Simulation summary

compound; space group; case; method; remark; result; experimental value
ordered Ta1.25Nb0.75C; Cm; neutral C vacancy (VC) (next to 3 Nb and 3 Ta), 36-atom host supercell; MS-PBEl; -; density of states within about 0.4 eV of the Fermi level 0.418 states/eV per atom; -
Zr4Zn2S; C2/m; -; PET-OMat-S (machine-learned potential); without LO-TO splitting; highest zone-center phonon 392 cm⁻¹; -
C1b NiMnSb; -; -; BLYP; -; "density of states within about 0.4 eV of the Fermi level 0.301 states/eV per atom; spin polarisation near the Fermi level 73.58 %; largest spin moment on one atom 3.645 μB"; ordered moment 3.79 μB (for Mn, at 15 K, by polarised neutron scattering)
Ti6In2N(111) surface; Fm-3m; d_slab = 19.1 Å; r2SCAN; -; density of states within about 0.2 eV of the Fermi level 1.208 states/eV per atom; -
K3ScTa2O9; P-3m1; neutral Ta vacancy, 30-atom cell, from the pure elements; r2SCAN; -; formation energy 18.85 eV; -
UPt3; P63/mmc; -; PBEsol; -; magnetic moment 0.32 μB per atom; -
Ta2CrMn3; R-3m; -; PBEsol; -; formation energy -0.22 eV per atom; -
CoAlF6(10-10) surface; R-3; d_slab = 4.3 Å; HSE06; -; largest spin moment on one atom 3.286 μB; -
NaBa3BiO6; R-3c; F substituting for O, 1 in 24; PBEsol; -; substitution energy -1.32 eV; -
half-Heusler TiPtGe; F-43m; Nb substituting for Ti, 1 in 8; r2SCAN; -; substitution energy 1.75 eV; -
SnAgAuInBi; P3m1; -; PET-MAD-S 1.6 (machine-learned potential); -; volume 28.2 Å³ per atom; -
Mg8In3(001) surface; C2/m; d_slab = 11.1 Å; mBEEF; -; work function 3.55 eV; -
Y2C3N6; P-1; Y-site Au (AuY), site fraction 1/6; SevenNet-l3i5 (machine-learned potential); -; substitution energy 8.55 eV; -
SrNiCuZn; R3m; Zn-site Al (AlZn), site fraction 1/8; r2SCAN; -; "lattice constant a 4.189 Å; lattice constant c 15.73 Å; mean distance from the doped site to its 6 nearest neighbours 2.438 Å; change in volume per atom 0.280 %"; -
MnTiVSe4; P1; Ti-site Mg (Mg_{Ti}), site fraction 1/4; PBEsol; -; substitution energy 1.04 eV; -
Sc2PtPdGa4; -; (010)-cut slab, around 8 Å in thickness, indices relative to the ordered structure's axes; r2SCAN; -; work function 4.36 eV; -
Bi3Sb3S4Te5; P1; -; BEEF-vdW; -; hole mass (harmonic mean over directions) 0.315 m_e; -
LaYTiO5; P1; neutral Ti vacancy (VTi), 32-atom supercell, referenced to the pure elements; r2SCAN+rVV10; -; formation energy 15.97 eV; -
YZn2Ga2(100) surface; P4/nmm; d_slab = 8.1 Å; HSE06; doubtful: it includes the strain energy of another functional's geometry; surface energy 1.19 J/m²; -
PdNiIn3(10-10) surface; P-3m1; d_slab = 15.4 Å; HSE06; -; density of states within about 0.2 eV of the Fermi level 0.307 states/eV per atom; -
LaFeCN; P4/nmm; Mn substituting for Fe, 1 in 8; PBEsol; doubtful: the cells may be in different spin or electronic states, so their differences needn't come from the stated change; substitution energy 0.23 eV; -
SrPt2CuGa; I-4m2; -; SevenNet-0 (machine-learned potential); -; bulk modulus 95 GPa; -
akimotoite (MgSiO3); R-3; Ga substituting for Mg, 1 in 14; r2SCAN+rVV10; doubtful: the cell isn't fully relaxed; substitution energy 5.31 eV; -
ScTiN; Pnma; -; TM; -; density of states within about 0.4 eV of the Fermi level 0.759 states/eV per atom; -